heazlewoodite (Ni$_3$S$_2$) | vdW-DF2 | m$_{spin}$(Ni) 0.00 Bohr magnetons
Pb$_2$VO$_8$Se$_2$Cl [P2$_1$, #4], single point on the r2SCAN geometry | r2SCAN0 | calculated E$_g$^dir 3.51 eV
L12 AlNi$_3$ | rVV10 | lattice parameter a 3.583 angstrom; vs expt.: a = 3.56 Å (L12, no ternary addition)
cubic TiCaO$_3$ [Pm$\bar{3}$m, #221] | RPBE | average volume per atom 12.0 Å³ per atom; vs expt.: TiCaO3 (Pnma): volume 11.18 Å³/atom (298 K, diffraction)
CuLaOS [P4/nmm, #129] | DFT (r2SCAN) | calculated E$_g$^dir 1.94 eV; vs expt.: band gap 3.1 eV
andradite (Fe$_2$Ca$_3$Si$_3$O$_{12}$) | r2SCAN+D3 (remark: in its own antiferromagnetic order) | net magnetic moment μ 0.00 μB/atom
8H hexagonal perovskite Ta$_3$Ba$_4$LiO$_{12}$ | r2SCANh (remark: of the electrons alone, at long wavelengths) | real part of the refractive index 2.04 | optical birefringence 0.0590
CrC6O6 [Pnma] | B3LYP (remark: it relaxed far from the starting structure) | lattice parameter a 16.473 angstrom | lattice constant b 13.022 angstrom | c-axis lattice parameter 7.586 angstrom; vs expt.: a = 11.474, b = 10.894, c = 6.189 Å (11 K, diffraction, on the paper's own axes)
D03 GaFe$_3$ [Fm$\bar{3}$m, #225] | hybrid DFT (HSE06) | net magnetic moment μ 2.23 μB/atom
Th$_3$Si$_2$ [P4/mbm, #127] | BEEF-vdW | formation energy per atom -0.66 eV per atom; vs expt.: formation enthalpy -284.9 kJ/mol (tetragonal, 298 K)
zinc-blende ZnSe [F-43m] | PET-OMat, Reuss's bound at 300 K, on a structure that the potential relaxed and DFT didn't | bulk modulus 54 GPa; vs expt.: bulk modulus 61.8 GPa
Zn2GeO4 [R-3] | PBE0 | calculated E$_g$^dir 4.78 eV; vs expt.: band gap 4.68 eV
Na$_2$MgC$_2$O$_6$ [R$\bar{3}$, #148] | B3LYP | C33 97.3 GPa | C44 20.1 GPa | C66 64.0 GPa
HgCl [I4/mmm], on the r2SCAN+rVV10 structure | RPA | atomization energy per atom 1.45 eV per atom; vs expt.: cohesive energy 631.21 kJ/mol for Hg2Cl2 (enthalpy of atomisation at 298.15 K)
PdK$_2$Se$_{10}$ [Pbam, #55], r2SCAN+rVV10 optimized structure | mBJ | calculated E$_g$^dir 1.26 eV
zinc-blende BP | optB86b-vdW | C33 339 GPa | C44 185 GPa | C66 185 GPa; vs expt.: C44 160 GPa (293 K)